Ba2Cu5F14 (C2/c): calculated and measured properties

### Volume
| source | value | notes |
|---|---|---|
| lab | 13.23 Å³/atom | diffraction |
| r²SCAN | 13.19 Å³/atom | calculated |
| r²SCAN+U | 13.16 Å³/atom | calculated |